{"formula": "LaGa2", "sg": "P6/mmm", "xc": "r2SCAN meta-GGA", "mass per unit volume [g/cm^3]": 6.441, "average nearest-neighbor distance [Å]": 2.768, "a [Å]": 4.294, "unit-cell parameter c [Å]": 4.494, "avg. NN distance at the Ga site (3 neighbors) [Å]": 2.479, "experiment": "a = 4.309, c = 4.425 Å (293 K, diffraction)"}
{"formula": "BaPbO3", "sg": "R3m", "xc": "DFT (PBEsol)", "mass per unit volume [g/cm^3]": 8.287, "average nearest-neighbor distance [Å]": 2.314, "a [Å]": 6.060, "unit-cell parameter c [Å]": 7.420, "avg. NN distance at the Pb site (6 neighbors) [Å]": 2.142, "experiment": "BaPbO3 (perovskite type): density = 8.352 g/cm³ (X-ray cell volume)"}